First-principles data

| Formula | Space group | Case | Method | Remark | Result | measured |
|---|---|---|---|---|---|---|
| Zr$_{2}$HfS$_{4}$Se$_{2}$ | P$\bar{3}$m1, no. 164 | - | DFT (LDA) | doubtful: the gap is so narrow that the bands may be inverted | electron effective mass 0.43 mₑ | - |
| ZrRb$_{2}$F$_{4}$Cl$_{2}$ | C2/m, no. 12 | - | DFT-PBEsol | - | V/N 22.4 Å^3/atom | - |
| YAgMgCa | F$\bar{4}$3m, no. 216 | +2.4% uniaxial strain along [110] | PET-OMat-S (machine-learned potential) | - | V/N 26.7 Å^3/atom | - |
| B2 rhodium aluminide | - | - | DFT-r2SCAN | - | formation energy -1.17 eV atom⁻¹ | formation enthalpy = -212.7 kJ/mol (powder, direct synthesis calorimetry) |
| CdHgSb4S8 | C2/m | - | r2SCAN+rVV10 | - | calculated band gap 1.03 eV | - |
| Ga$_{2}$Pd | Fm$\bar{3}$m, no. 225 | - | MVS | - | electronic density of states near the Fermi level (within about 0.2 eV) 0.345 states/eV per atom; average Fermi velocity 11.96 10⁵ m/s | - |
| MoCu2 | I4/mmm | - | DFT-r2SCAN | - | calculated band gap 0.00 eV | - |
| CdNaRbS$_{2}$ | I$\bar{4}$m2, no. 119 | - | DFT-PBEsol | - | frequency of the lowest Γ-point optical mode (negative values denote imaginary frequencies) 38.01 cm⁻¹; relative permittivity ε$_{r}$ (electronic contribution, averaged over directions) 4.683; long-wavelength index of refraction (isotropic average) 2.164 | - |
| PbHgSe$_{2}$ | P$\bar{4}$m2, no. 115 | +2% biaxial strain in the (110) plane | DFT-PBEsol | - | E(ε) − E(0) 1.460 meV atom⁻¹; average in-plane stress (tensile positive) 0.342 GPa | - |
| RuLaBaO$_{4}$ | I4mm, no. 107 | - | MACE-MPA-0 (machine-learned potential) | - | frequency of the lowest Γ-point optical mode (negative values denote imaginary frequencies) 21.95 cm⁻¹ | - |
| TiSi$_{2}$C$_{3}$ | P3m1, no. 156 | -3% uniaxial strain along [0001] | evGW0@r2SCAN | - | calculated band gap 1.79 eV | - |
| InZn$_{3}$La | I4mm, no. 107 | - | DFT-r2SCAN | - | frequency of the lowest Γ-point optical mode (negative values denote imaginary frequencies) 35.68 cm⁻¹ | - |